Calculated properties

With HSE06-D3//r²SCAN+rVV10, we obtain for HNMe2 adsorbed on GaN(0001), with OH on three in four of the top Ga atoms and H2O on the rest (coverage 0.95 per nm², intact) (remark: not checked against measurements; the slab has an unscreened polarization field; the surface is metastable, as it has a lower form; at best metastable, as a reacted form is lower in r2SCAN+rVV10) an E_ads (negative for stable adsorption) of -0.71 eV. Calculations on the P_Si-H_i associate in sinoite (Si2N2O) (charge -2, C1 symmetry, atom: the defect's H, with 1 N as neighbours) with r²SCAN (remark: may depend on the cell's size and k-points) yield a largest principal self-force constant with all other atoms frozen of 22.2 eV/Å², a self-force constant along the middle principal axis with the rest of the lattice frozen of 6.33 eV/Å², a self-force constant along the softest principal axis with the rest of the lattice frozen of 3.26 eV/Å² and a harmonic zero-point energy difference (H minus D) of 83 meV. Calculations on hydrolytic cleavage of the gallium–nitrogen bond of the GaN model compound Ga(OH)2(H2O)-NHGa(OH)2(H2O) facilitated by aqueous NH3 (with 3 extra water molecules treated explicitly, 1 mol L⁻¹ etchant, via hydrolysis) with ωB97M-V/C-PCM//B3LYP-D4 (remark: this method missed its lab check; includes the metal's uptake of water; the metal may hold too few waters; forms with a further bridge, which can be much lower, were left out) yield a Gibbs energy change ΔG for forming the prereaction complex from the separated reactants at 25 °C of -25.9 kJ mol⁻¹, a transition-state Gibbs energy with respect to the separated reactants (Ga–N scission, 25 °C) of 28.2 kJ mol⁻¹ and a product-complex free energy at 25 °C, referenced to the free reactants of -36.5 kJ mol⁻¹. With r²SCAN+rVV10, we obtain for Mo_2/α-Al2O3(0001) (clean surface) (lowest-energy structure found, unreacted with the surface) (remark: this method missed its lab check; the flat form isn't level) an island binding energy per atom with respect to well-separated adatoms (> 0 if bound) of 1.31 eV, an energy cost of splitting off one atom as an isolated adatom of 2.62 eV, an E/atom above the bulk metal of 3.40 eV and an average binding energy per atom of the supported cluster, free-atom reference (positive = bound) of 2.59 eV. With HSE06 on r²SCAN+rVV10 geometries, we obtain for rock salt AlN with Mg on 4.17% of the cation sites and V on 2.08% of the cation sites (stress-free, one quasi-random Al45Mg2VN48 cell) (remark: not checked against measurements) a valence-band maximum relative to that of the wurtzite phase, aligned at the anions of 0.74 eV and an E_CBM − E_CBM(wurtzite), aligned at the anions of -0.54 eV. Calculations on polar orthorhombic HfO2 (space group 29) with a cation-site Te fraction of 6.25% (zero stress, single Hf30Te2O64 SQS, lowest-energy unconstrained switching path found, 32 f.u. reversed) with LDA (remark: not checked against measurements) yield an energy barrier to polarisation reversal, ΔEb of 55.2 meV per formula unit. Calculations on a fully strained (unrelaxed in-plane) epitaxial Nb layer on Al(110) (1 ML) with r²SCAN+rVV10 yield a workfunction of 4.22 eV, a shortest bond from the contact layer to a substrate Al atom of 2.71 Å, an absolute Hirshfeld spin moment per atom of the top layer of 0.68 μB and a d-band center of the top layer relative to the Fermi level of 0.49 eV. With r²SCAN+rVV10//rev-vdW-DF2, we obtain for atomic Mo adsorbed on Mo(110) precovered with 6.2 I per nm² (1.12 nm² cell) (remark: the same calculation in rev-vdW-DF2 missed its lab check on clean surfaces) a formation energy with respect to Mo(s) of 1.34 eV and a shift in adsorption energy vs. the clean surface (positive if weaker) of 0.16 eV. With r²SCAN ΔSCF on HSE06 geometries, we obtain for an O atom (bonded to 1 Ga at 1.81 Å, 1 Zn at 1.87 Å and 1 In at 2.15 Å; 4.9 Å from the defect's centre; 1.8 Å into the amorphous In3GaZn2O8 from the interface) at an O vacancy (charge 0; 0.1 Å into the amorphous In3GaZn2O8 from the interface) in a stack of Al2O3 on In3GaZn2O8 (both amorphous) (remark: atoms' shifts narrowly missed their lab check; one small model of the interface; not converged with the cell's size) an O 1s CLS vs. the same atom with the defect absent of -0.26 eV. Calculations on monoclinic (P21/c) Hf0.5Zr0.5O2 with Ge on 6.25% of the cation sites and Ti on 6.25% of the cation sites (stress-free, one quasi-random Hf14Zr14Ge2Ti2O64 cell) with r²SCAN+rVV10 (remark: not checked against measurements) yield an average high-frequency dielectric constant ε∞ of 4.82. Calculations on Ni2ZrAl in #225 with r²SCAN (remark: the lattice has imaginary phonons at 295 K in one or more functionals) yield a lattice parameter a of 6.0839 Å. Experimentally, it has a = 6.12 Å. Calculations on the gas-phase reaction GeH3(iBu) → GeH3 + iBu with a collision-limit estimate on ωB97M(2)//PBE0-D3(BJ) (remark: not checked against measurements) yield a log10(k∞,max/s⁻¹) at 200 °C of -16.5, a log10(k∞,max/s⁻¹) at 300 °C of -10.3 and a log10(k∞,max/s⁻¹) at 400 °C of -6.0. Calculations on the P_Si-Vac_C associate in 4H-SiC (4H polytype, charge +1, on the C site with 4 Si at 1.88 to 1.90 Å and the Si site with 4 C at 1.89 to 1.90 Å, atom: Si with 3 C at 1.86 to 1.88 Å, 1.9 Å from the defect) with r²SCAN ΔSCF (remark: such values missed their lab check; the frozen core may make Si's shifts 10 to 20% too large) yield a Si 2p core-level shift relative to the same site in the perfect crystal of 0.26 eV, a ΔEB(Si 2p) relative to the perfect-crystal Si site average of 0.24 eV, an initial-state contribution to the Si 2p core-level shift relative to the same site in the perfect crystal of 0.91 eV and a final-state term of the Si 2p CLS (referenced to the equivalent site in the defect-free bulk) of -0.65 eV. With DD-r²SCAN, we obtain for P on O's site in InGaZnO4 in P2/m (with its cations ordered, on the O site with 3 In + 1 Zn neighbours at a mean 2.12 Å, net spin 1 μB at charge +4 and 0 μB at charge +3) (remark: it has rearranged away from the named sites; one charge is never the lowest (negative U); an unsure charge correction; one vibration describes it poorly; such values missed their lab check) a Huang–Rhys factor in charge state +4, starting from the geometry of charge state +3 of 58, an accepting-mode phonon energy ħΩ for charge state +4, along the +4/+3 configuration coordinate of 20 meV, a Huang–Rhys factor in charge state +3, starting from the geometry of charge state +4 of 45, an accepting-mode phonon energy ħΩ for charge state +3, along the +4/+3 configuration coordinate of 20 meV, a luminescence band width at 0 K for capture of an electron by the defect with charge +4 of 0.33 eV and a full width at half maximum of the emission band at 0 K for hole capture at charge +3 of 0.41 eV. With r²SCAN, we obtain for an O atom (bonded to 3 In and 1 Zn; 3.72 Å from the defect) at interstitial H (charge +1; as a hydroxyl; nearest metals Ga at 2.4 Å, In at 2.6 Å, In at 2.9 Å, In at 3.1 Å and In at 3.3 Å) in amorphous InGaZnO_x (In/Ga/Zn molar ratio 10/1/1) (remark: such values missed their lab check; a learned potential made the glass; includes a lasting rearrangement of the glass) an oxygen-17 quadrupolar coupling C_Q of 1.63 MHz and an EFG asymmetry parameter η of 0.67. Calculations on an In atom (neighbours O at 2.06, 2.13, 2.13, 2.23 and 2.51 Å; H at 1.79 Å; nearest metal In at 3.16 Å; 1.79 Å from the defect) at interstitial H (charge -1; as H on metal; nearest metals In at 1.8 Å, In at 1.9 Å, In at 2.8 Å, In at 2.9 Å and In at 3.5 Å) in amorphous In2O3 with LAK on r²SCAN geometries (remark: such values missed their lab check, which had only other elements; a learned potential made the glass; usually not the lowest form at this charge) yield a ¹¹⁵In quadrupolar coupling constant C_Q of -192 MHz and an EFG asymmetry parameter η of 0.82.